## NiO (Fm-3m), (001) surface, 4.1 Å film
HSE06 hybrid DFT results
remark: not the ground state
magnetization M: 1.0 μB per atom

## bcc Fe (Im-3m), (001) surface, 15.6 Å film
PBE+rVV10L results
magnetization M: 2.4 μB per atom

## (001) As2CuO8Zn2 surface (P-1, no. 2), 18.8 Å thin film
r2SCAN meta-GGA results
magnetization M: 0.1 μB per atom

## Co6Ni3Ta2V (R3m, no. 160)
WC results
magnetization M: 0.1 μB per atom

## (001) B20 GeMn surface, 4.6 Å thin film
DFT-LDA results
magnetization M: 1.1 μB per atom

## (010) CoFe3 surface (Immm, no. 71), 4.0 Å thin film
DFT-LDA results
magnetization M: 2.5 μB per atom

## BrClH4MnO2 (Cm, no. 8)
TPSS results
magnetization M: 0.6 μB per atom

## CoFeNiPt (R3m, no. 160)
r2SCAN meta-GGA results
magnetization M: 1.5 μB per atom
expt.: Fe0.25Co0.25Ni0.25Pt0.25 (alloy, Fm-3m): saturation moment per atom = 1.464 μB (magnetization isotherm at 50 K)

## AgMn2Ni (P4/mmm, no. 123)
PW91 results
magnetization M: 2.1 μB per atom

## (110) Cs2F6MoTl surface (Fm-3m, no. 225), 13.5 Å thin film
r2SCAN meta-GGA results
magnetization M: 0.3 μB per atom

## O3-type CrNaS2
BLYP results
magnetization M: 0.8 μB per atom

## (110) CoCu2 surface (I4/mmm, no. 139), 8.7 Å thin film
GGA-PBEsol results
magnetization M: 0.6 μB per atom